GeSi₃ (11-20) surface (R3m), H-terminated 3.9 Å slab
functional: HSE06@PBE
calculated lowest direct band-gap energy E_dir: 2.847 eV

LaPt₂Si₂ (P4/nmm)
functional: GGA-PBE
DOS within ~0.4 eV of EF: 0.488 states/eV per atom

Ru4Cu3Al3 (C2/m), (100) surface, 21.8 Å film
functional: LDA
work function: 4.10 eV

disilicon dinitride oxide (Si₂N₂O) (Cmc2₁)
functional: r²SCAN
calculated band gap: 5.56 eV

HfTiN₂ (010) surface (Pmmn), 4.4-Å-thick slab
functional: MACE-MPA-0 (machine-learned potential)
surface energy γ: 1.37 J/m²

Ga₄AlP₄As (Cm)
functional: r²SCAN
remark: doubtful
average electron effective mass: 0.33 m_0

CuPt-ordered Ga2AsSb (R3m), Ge substituting for As, 1 in 7
functional: LDA
remark: doubtful: it includes the strain energy of another functional's geometry
substitutional energy: 0.71 eV

potassium iodide (KI) (Immm), biaxially strained by -2.25% in the (110) plane
functional: r²SCAN0
calculated largest energy gap near the Fermi level: 6.144 eV
calculated highest occupied to lowest unoccupied eigenvalue gap: 6.144 eV
measured: unstrained KI (Fm-3m): band gap 6.34 eV

ZrSnTe₄ (P2/m), nanosheet, 2 ML
functional: LDA
calculated band gap: 0.00 eV

nickel monosilicide (NiSi) (Pmmn), neutral silicon-site vacancy (V(Si)), 32-atom supercell, Ni-rich conditions
functional: r²SCAN+rVV10
remark: doubtful: it includes the strain energy of another functional's geometry
E_f: 0.37 eV

Y₂Al₅InN₈ (R-3m)
functional: GGA-PBEsol
remark: doubtful: the cell and its end members may not have kept one structure
formation energy referenced to the R-3m phases of YIn₃N₄ and YAl₃N₄: 34.86 meV/atom

GaAlN₂ (P3m1), neutral aluminum self-interstitial (Alᵢ), (0001)-oriented, in-plane biaxial strain of +1.6%, supercell size 32 atoms
functional: HSEsol
remark: doubtful
total spin magnetic moment of the cell: 0.500 μ_B
maximum local spin moment: 0.054 μ_B

KNaAlGaTe₄ (I222)
functional: GGA-PBEsol
incompressibility: 23 GPa

diamond cubic Si (Fd-3m), (110) surface, 5.8 Å film, hydrogen-capped
functional: HSE
ionization potential (IP): 5.32 eV

KVSe₂ (C2/c)
functional: optB88-vdW
average volume per atom: 28.0 A^3/atom

RuNiAl₂ (110) surface (P4/mmm), 12.6-Å-thick slab
functional: GGA-PBE
remark: doubtful: it includes the strain energy of another functional's geometry
surface energy γ: 1.92 J/m²

InAlS₃ (10-10) surface (P6₃/mmc), 6.8-Å-thick slab
functional: PET-OMAD-S (machine-learned potential)
surface energy γ: 0.24 J/m²

Ba2H6CoO6 (P21/c), neutral H vacancy (site 3 of 3), 30-atom cell
functional: HSE
calculated highest occupied to lowest unoccupied eigenvalue gap: 3.175 eV
total spin magnetic moment of the cell: 5 μ_B
maximum local spin moment: 2.837 μ_B

manganese diboride (MnB₂) (P6/mmm), manganese-site hafnium (Hf(Mn)), 1 of 8 replaced
functional: GGA-PBEsol
DOS within ~0.4 eV of EF: 0.343 states/eV per atom
spin polarisation near the Fermi level: -3.73 %
total spin magnetic moment of the cell: 2.784 μ_B
maximum local spin moment: 2.175 μ_B

Na₂Zn₂SiSe (P4mm)
functional: MACE-MPA-0 (machine-learned potential)
average volume per atom: 21.0 A^3/atom

iron monoboride (FeB) (Pnma), (001) surface, 9.9-Å-thick slab
functional: r²SCAN
magnetization M: 0.97 Bohr magnetons per atom

L10 NiFe (110) surface, 8.7-Å-thick slab
functional: GGA-PBEsol
DOS within ~0.2 eV of EF: 0.917 states/eV per atom
maximum local spin moment: 2.915 μ_B

Mn3Ga (P63/mmc), (0001) surface, 4.0 Å film
functional: LDA
average nearest-neighbor distance: 2.337 Å
slab thickness between the outermost nuclei: 2.519 Å
shortest interatomic distance d_min: 2.276 Å

InAlO₃ (11-20) surface (R3c), 10.4-Å-thick slab
functional: r²SCAN
surface energy γ: 1.52 J/m²

GeTe, (100) film, about 12 Å thick, with Sn for the outermost Ge
functional: LDA
remark: doubtful
work function: 3.69 eV

Si₂GeN₄ (P2₁/m)
functional: PBE+D3(BJ)
remark: doubtful: it includes the strain energy of another functional's geometry
formation energy referenced to the P63/m phases of Si₃N₄ and Ge₃N₄: 8.715 meV/atom

B1 yttrium nitride (110) surface, 8.7-Å-thick slab
functional: LDA
work function: 3.01 eV

TaNb₂Al₉ (001) surface (Immm), 17.2-Å-thick slab
functional: r²SCAN
average nearest-neighbor distance: 2.696 Å
slab thickness between the outermost nuclei: 15.33 Å
shortest interatomic distance d_min: 2.653 Å

W2TiVO8 (Immm), neutral Ti-on-W antisite, 36-atom cell, from the pure elements
functional: r²SCAN
remark: not the ground state; doubtful: it includes the strain energy of another functional's geometry
E_f: -3.23 eV

La₆In₂CO (P4/mmm), oxygen-site chlorine (Cl(O)), 1 of 4 replaced
functional: r²SCAN
DOS within ~0.4 eV of EF: 0.570 states/eV per atom

cubic titanium carbide (001) surface, 12.9-Å-thick slab
functional: GGA-PBEsol
work function: 4.61 eV
measured: work function 3.8 eV ((001) face, experiment quoted from Oshima et al.)

wurtzite cadmium telluride, cadmium-site gallium (Ga(Cd)), 12.5% Ga doping
functional: GGA-PBEsol
calculated largest energy gap near the Fermi level: 0.222 eV
calculated highest occupied to lowest unoccupied eigenvalue gap: 0.000 eV
measured: CdTe (P63mc): band gap 1.47 eV (film, UV-Vis absorption)